| Formula | Symmetry | System | Functional | Volume [Å³ per atom] | expt. |
|---|---|---|---|---|---|
| Ni | Fm-3m | - | DFT-r2SCAN | 10.5 | volume = 10.94 Å³/atom (diffraction) |
| Mg3ZnCd2S3Se3 | Cm, #8 | - | DFT-r2SCAN | 24.6 | - |
| 4H-Ag | P63/mmc, #194 | (0001)-plane biaxial strain: +2.4% | DFT-PBEsol | 17.1 | unstrained Ag (P63/mmc): volume = 18.04 Å³/atom (diffraction) |
| Ta3SnS6 | P63/mcm | -0.8% biaxial strain in the (11-20) plane | DFT-PBEsol | 20.3 | - |